DFT results

Formula  Symmetry  Case  Theory  Remark  Theoretical smallest direct gap [eV]  observed
(11-20)-oriented ZnHgSSe surface  P3m1  6.2 Å thick film  HSE06  -  2.511  -
SnBiSbTe4  R3m  free-standing 2D crystal, 1L nanosheet  HSE06  -  1.097  -
LaNbO4  I41/a  -  WC  -  4.064  LaNbO4 (monoclinic fergusonite, C2/c): band gap = 4.35 eV (powder, UV-vis diffuse reflectance)
GeBiSbSe4  R3m  -  HSE06  -  0.513  -
Te2GeO6  P21/c  -  HSE06@PBE  -  5.443  -
PbSnS2  Amm2  (010) surface, 10.3 Å film  HSE06@PBE  doubtful  1.637  -
SnSi2Ge3  Pmn21  -  HSE06@PBE  doubtful: the step to a band edge, which was taken from another method's bands, may not hold here  0.928  -
ZnTe  -  thin (10-10)-oriented layer, thickness: approx. 7 Å  PBE  -  1.914  -
(010)-oriented GeSi2N4 surface  P21/m  7.4 Å thick film  PBEsol  -  0.989  -
(010)-oriented Cd2HgS2Se surface  Cm  8.3 Å thick film  PBE  -  1.477  -
alpha-MoO3  Pnma  free-standing 2D crystal, 1L nanosheet  optB88-vdW  -  2.579  MoO3 (orthorhombic alpha-MoO3, Pnma): smallest direct gap = 3.2 eV (nanostructure, diffuse reflectance spectroscopy)
(110)-oriented vacancy-ordered double perovskite Cs2SnCl6 surface  -  11.0 Å thick film  HSE06@PBE  -  4.068  bulk Cs2SnCl6 (vacancy-ordered double perovskite, Fm-3m): band gap = 3.9 eV